compound  space group  case  theory  remark  result  experiment
MnP-type PtGe  No. 62  -1.5% biaxial strain in the (100) plane  SevenNet-0 (machine-learned potential)  -  strain energy per atom 2.029 meV atom⁻¹; direction-averaged in-plane stress σip (positive for tension) -1.315 GPa  -
C2GeSi9  No. 156  -  GFN1-xTB (tight binding)  -  volume per atom 18.7 Å^3/atom  -
Au2CrInO4  No. 12  -  r²SCAN  not the ground state  E_form -1.33 eV atom⁻¹  -
RbCuO  No. 63  -  HSE12s  -  frequency of the highest optical mode at Γ in the computed cell 629.3 cm⁻¹  -
NaLi2MoF6  No. 148  -  HSE  -  volume per atom 12.2 Å^3/atom  -
Be4IrTl  No. 216  -  GGA-PBEsol  -  B0 166 GPa  -
Y2PdAg  P4/mmm  -  HSE  -  lowest ω_opt(Γ) (< 0 if imaginary) 81.08 cm⁻¹  -
CaMn2Si2N  No. 139  -  r²SCAN  not the ground state  volumetric mass density 4.114 g/cm³; ⟨dNN⟩ 2.090 Å; a-axis length 3.746 Å; lattice parameter c 12.66 Å; average nearest-neighbor distance at the 4-coordinate Mn site 2.366 Å  -
CsKTiF6  No. 149  -  GGA-PBEsol  -  volume per atom 21.5 Å^3/atom  -
BaCu2AlS4  No. 121  -  r²SCAN+SOC  -  volume per atom 21.0 Å^3/atom  -
SrCa5O6  No. 12  -1.5% biaxial strain in the (001) plane  r²SCAN  -  volume per atom 14.0 Å^3/atom  -
Sr2AsBr  No. 166  -  GGA-PBEsol  without LO-TO splitting  highest-frequency Γ mode without LO–TO splitting 158 cm⁻¹  -
KAgC2  P4/mmm  -  PET-OMat-S (machine-learned potential)  without LO-TO splitting  highest-frequency Γ mode without LO–TO splitting 1960 cm⁻¹  highest zone-centre phonon 1963 cm⁻¹ (Raman)
CaCdO2  No. 166  -  DFT-LDA  -  C13 93.26 GPa; C33 210.7 GPa; C44 54.72 GPa; νH 0.309; polycrystalline P-wave velocity 6.098 km s⁻¹; transverse sound velocity vt of the polycrystalline aggregate 3.207 km s⁻¹  -
9R-BaRuO3  No. 166  +1.6% uniaxial strain along [0001], other dimensions held  SOGGA11  -  calculated energy band gap 0.00 eV  -
Li3AgTe  No. 176  -  GGA-PBEsol  -  E_form -0.45 eV atom⁻¹  -